tetragonal Ga1 Ni2 Ti1 in P4/mmm
functional: DFT (r2SCAN)
volume: 12.7 Å³ per atom
expt.: Ga1 Ni2 Ti1 (Fm-3m): volume 12.71 Å³/atom (diffraction)

rhombohedral As2 Ca4 Cl1 I1 in R3m, R3m-ordered, unlike-pair fraction 10%
functional: DFT (PBEsol)
formation energy: -1.34 eV per atom